| crystal | symmetry | system | lab value | method | remark | top optical phonon [cm⁻¹] |
|---|---|---|---|---|---|---|
| CoPtAl2 | Pmc21 | - | - | PET-OMat-S (machine-learned potential) | without LO-TO splitting | 349 |
| trigonal NiCu₂ | P3̄m1 | - | - | CHGNet 0.3.0 (machine-learned potential) | without LO-TO splitting | 209 |
| orthorhombic BaY₂S₂Se₂ | Cccm | - | - | DFT (r2SCAN) | without LO-TO splitting | 316 |
| rhombohedral PdF₃ (palladium trifluoride) | R3̄c | - | - | BLYP | without LO-TO splitting | 476 |
| tetragonal V₂Sn | I4/mmm | - | - | DFT (PBEsol) | without LO-TO splitting | 276 |
| rhombohedral Al₃B₂As₅ | R3m | (101̄0)-plane biaxial strain: +2.4% | - | DFT (PBEsol) | without LO-TO splitting | 626 |
| rhombohedral Li₂PbGeCl₆ | R3 | - | - | DFT (r2SCAN) | without LO-TO splitting | 302 |
| tetragonal PdIn₂ | I4/mcm | (100)-plane biaxial strain: -0.8% | - | MACE-MPA-0 (machine-learned potential) | without LO-TO splitting | 183 |
| monoclinic Ca₃Sn₂PbTe₆ | C2/m | (001)-plane biaxial strain: +1% | - | hybrid DFT (HSE06) | without LO-TO splitting | 162 |
| monoclinic BaIn₂TeSe₃ | C2 | (100)-plane biaxial strain: -2% | - | DFT (r2SCAN) | without LO-TO splitting | 232 |
| orthorhombic Rb₂PdS₂ | Immm | +1% uniaxial strain parallel to [100] | - | DFT (PBEsol) | without LO-TO splitting | 317 |
| RuPtGaAl | F-43m | - | - | N12 | without LO-TO splitting | 274 |
| tetragonal Zr₄AgGa | I422 | -0.8% uniaxial strain parallel to [100] | - | DFT (PBEsol) | without LO-TO splitting | 266 |
| orthorhombic Sc₄As₃S | Cmmm | at the lattice parameters of Sc₄As₃Se | - | hybrid DFT (HSE06) | without LO-TO splitting | 282 |
| cubic IrSn₂ | Fm3̄m | - | - | DFT (r2SCAN) | without LO-TO splitting | 150 |
| cristobalite-like boron phosphate | - | under 8 GPa pressure | - | DFT (PBEsol) | without LO-TO splitting | 1084 |
| fluorite-type cobalt disilicide | Fm3̄m | - | - | GFN1-xTB (tight binding) | without LO-TO splitting | 337 |
| cubic TaAuCuZn | F4̄3m | - | - | HSEsol | without LO-TO splitting | 166 |
| orthorhombic CsKAuAs | Ama2 | at the lattice parameters of RbKAuAs | - | hybrid DFT (HSE06) | without LO-TO splitting | 215 |
| Ni2Ge2STe3 | R3m | on the lattice of Pb2Ge2STe3 | - | DFT (r2SCAN) | without LO-TO splitting | 171 |
| tetragonal Ta₇Pt | I4/mmm | -0.5% uniaxial strain parallel to [100] | - | DFT (r2SCAN) | without LO-TO splitting | 191 |
| InNbO4 | P2/c | +4.5% shear strain between [100] and [010] | unstrained InNbO4 (P2/c): highest zone-centre phonon 817 cm⁻¹ (powder, Raman spectroscopy) | CAM-B3LYP | without LO-TO splitting | 843 |
| SrPtO3 | Cmcm | - | - | DFT (r2SCAN) | without LO-TO splitting | 635 |
| CaMg3Se4 | Cm | at 1 GPa | - | DFT (PBEsol) | without LO-TO splitting | 311 |
| trigonal Fe₅Ge | P3̄m1 | - | - | PET-OMat-S (machine-learned potential) | without LO-TO splitting | 280 |
| tetragonal Ba₆InGaO₁₀ | I4̄2m | - | - | CHGNet 0.3.0 (machine-learned potential) | without LO-TO splitting | 545 |
| tetragonal TaVTi₄Ga₂ | I4/mmm | - | - | hybrid DFT (HSE06) | doubtful; without LO-TO splitting | 283 |
| O1-NiO2 | P-3m1 | - | - | HSE06+D3(BJ) | without LO-TO splitting | 722 |
| cubic NiGaAl | F4̄3m | - | - | hybrid DFT (HSE06) | without LO-TO splitting | 283 |
| Heusler TiCo₂Ga | - | (001)-plane biaxial strain: +4.5% | - | DFT (PBEsol) | without LO-TO splitting | 295 |
| rhombohedral Ca₃LaY₃O₉ | R3 | - | - | DFT (PBEsol) | without LO-TO splitting | 604 |
| tetragonal Hf₅CN₄ | I4/m | under 6 GPa pressure | - | DFT (r2SCAN) | without LO-TO splitting | 629 |